Simulation summary

PBE predicts that rutile HfO2 has a formation energy per atom of -3.43 eV per atom. When HfO2 (monoclinic, P21/c) is measured, the formation enthalpy is -1144.7 kJ/mol, or -3.9547 eV/atom (298 K).

HSE06@PBE gives a nanosheet of MoSTe (Cm, monoclinic) (1L) (remark: doubtful) an electron affinity χ of 3.19 eV.

PET-OMAD-S (machine-learned potential) gives the ordered HgS0.2Te0.8 (100) surface (Imm2, orthorhombic) (thickness t = 9.1 Å) a surface energy σ of 0.14 J/m2.

PBEsol gives the (11-20) surface of CaSrF4 (R-3m) (7.9 Å film) a VBM depth below vacuum of 6.66 eV.

optB88-vdW gives a neutral B interstitial in TiMo2Si6 (C222) (36-atom cell, from the pure elements) (remark: doubtful: it includes the strain energy of another functional's geometry) a formation enthalpy of 1.76 eV.

LDA (VWN) predicts that the Mg2CdO3 (010) surface (Immm, orthorhombic) (thickness t = 4.4 Å) (remark: doubtful: it includes the strain energy of another functional's geometry) has a surface energy σ of 0.95 J/m2.

PBEsol predicts that a neutral B vacancy (site 2 of 2) in FeNiB2 (P21/m) (32-atom cell) has an average outward breathing displacement of the defect's nearest neighbours of -0.017 Å and a greatest distance moved by any host atom of 0.090 Å.

MACE-MPA-0 (machine-learned potential) predicts that the B20 CoSi (001) surface (thickness t = 6.6 Å) has a surface energy σ of 1.98 J/m2.

r2SCAN gives Ga3AsSb2 (P3m1) (remark: doubtful) a D(E) averaged from about 0.4 eV below to about 0.4 eV above EF of 0.031 states/eV per atom.

PBE+D3(BJ) predicts that SnSSe (P3m1, trigonal) has a calculated energy gap of 0.59 eV. Experimentally, SnSSe (alloy, P-3m1) has a band gap of 1.59 eV (nanostructure, diffuse reflectance).

PBEsol predicts that the InGaAlAs3 (11-20) surface (P3m1, trigonal) (thickness t = 8.2 Å) has a surface energy σ of 0.63 J/m2.

PBEsol gives the (110) surface of MnFeAl2 (P4/mmm) (8.1 Å film) a mean NN distance of 2.493 Å, a separation of the film's two opposite outermost atomic planes of 6.486 Å and a min. internuclear distance of 2.459 Å.

MACE-MPA-0 (machine-learned potential) predicts that Pb3S2Se (P-3m1, trigonal) has a modulus of rigidity (Hill average) of 23.51 GPa, a Hill-averaged Young's modulus of 60.52 GPa, an elastic stiffness coefficient c11 of 76.81 GPa, an elastic stiffness coefficient c12 of 27.73 GPa, an elastic stiffness coefficient c13 of 37.38 GPa and an elastic stiffness coefficient c33 of 68.32 GPa.

PBE+D3 gives the Hg2AsI (11-20) surface (R3m, rhombohedral) (thickness t = 6.8 Å) a VBM depth below vacuum of 5.39 eV.

r2SCAN gives the neutral cobalt vacancy (V_Co) in CoNi (R-3m, rhombohedral) (supercell of 32 atoms) an average outward breathing displacement of the defect's nearest neighbours of -0.031 Å and a greatest distance moved by any host atom of 0.036 Å.

LDA predicts that a nanosheet of NbMoS4 (Cm, monoclinic) (1L) has a workfunction of 6.29 eV.

r2SCAN gives HfTiSi6O16 (C2) (remark: doubtful: it includes the strain energy of another functional's geometry) a formation energy per atom of -3.12 eV per atom.

PBE gives the (11-20) surface of MgZnO2 (P3m1) (6.5 Å film) a VBM depth below vacuum of 5.53 eV.

SCAN predicts that the neutral tellurium vacancy (V_Te) in wurtzite MgTe (supercell of 36 atoms) has a calculated largest eigenvalue gap in the neighborhood of the Fermi level of 1.829 eV and a calculated occupied-unoccupied gap of 1.829 eV. In the lab, undoped MgTe (β, wurtzite, P63mc) shows a band gap of 3.49 eV (direct).

MACE-MPA-0 (machine-learned potential) gives B2 NiAl (Pm-3m) a formation energy per atom of -0.66 eV per atom. Experiment gives it a formation enthalpy of -118 kJ/mol (β′, 298 K).

r2SCAN gives an arsenic dopant on an oxygen site (As_O) (next to 1 S) in a sheet of HfZrSeS3O2 (doped with 25% arsenic, biaxially strained in-plane by -2%) (remark: doubtful: the moment doesn't fit the electron count, so bands are partly filled on this k-mesh) a total spin magnetic moment of the cell of 0.870 μB and a maximum local spin moment of 0.210 μB.

LDA predicts that corundum-type In2S3 (remark: doubtful: the gap is so narrow that the bands may be crossed or inverted) has a calculated energy gap of 0.07 eV. Experiment gives In2S3 (beta, tetragonal, I41/amd) a band gap of 2.0 eV (single crystal, optical absorption).

SevenNet-l3i5 (machine-learned potential) gives the neutral sodium vacancy (V_Na) in ordered Na0.5Li0.5AlSe2 (C2221, orthorhombic) (32-atom host supercell, chemical potentials taken from the elemental phases) a formation enthalpy of 1.90 eV.

MACE-MPA-0 (machine-learned potential) gives Hf4Zr2C3N3 (C2/m, monoclinic) a cell volume per atom of 12.3 A^3/atom.